DFT results

We ran DFT (PBEsol) on Ga3PAsSb (P3m1, trigonal) (remark: without LO-TO splitting) and found that its ω_max(Γ) is 352 cm^-1. We ran DFT (PBEsol) on SrAgSn (Imm2) (remark: without LO-TO splitting) and found that its ω_max(Γ) is 149 cm^-1. When ordered Na0.5Li1.5BeS2 (Cm, monoclinic) is calculated with r2SCAN meta-GGA (remark: without LO-TO splitting), the ω_max(Γ) is 597 cm^-1. When cubic silicon nitride ((111) biaxial strain, ε = +2%) is calculated with MACE-MPA-0 (machine-learned potential) (remark: without LO-TO splitting), the ω_max(Γ) is 899 cm^-1. In experiments on unstrained Si3N4 (P63/m), the highest zone-centre phonon is 1047 cm⁻¹ (Raman). When CaMnF6 (R-3, rhombohedral) (uniaxial ε_[0001] = -4.5%, ε_⊥ = 0) is calculated with SevenNet-l3i5 (machine-learned potential) (remark: without LO-TO splitting), the ω_max(Γ) is 594 cm^-1. When ordered In0.5Al0.5P (P-4m2, tetragonal) ((001) biaxial strain, ε = +3%) is calculated with r2SCAN meta-GGA (remark: without LO-TO splitting), the ω_max(Γ) is 395 cm^-1. When CdZn2In2O6 (R3m) is calculated with SevenNet-0 (machine-learned potential) (remark: without LO-TO splitting), the ω_max(Γ) is 613 cm^-1. We ran DFT (PBEsol) on Zn3PdAg (C2/c, monoclinic) (at a pressure of 7.5 GPa) (remark: without LO-TO splitting) and found that its ω_max(Γ) is 240 cm^-1. We ran PBEsol+D3(BJ) on BSeF (Amm2) (on the lattice of BSF) (remark: without LO-TO splitting) and found that its ω_max(Γ) is 1341 cm^-1. When SnPtTe4 (Imma, orthorhombic) is calculated with r2SCAN meta-GGA (remark: without LO-TO splitting), the ω_max(Γ) is 175 cm^-1. When Pt3Ag2Cu (P-3m1) (-2% uniaxial strain along [11-20]) is calculated with EAM (force field) (remark: without LO-TO splitting), the ω_max(Γ) is 234 cm^-1. When NiCu4 (I4/m, tetragonal) ((001) biaxial strain, ε = -1.2%) is calculated with r2SCAN meta-GGA (remark: without LO-TO splitting), the ω_max(Γ) is 253 cm^-1.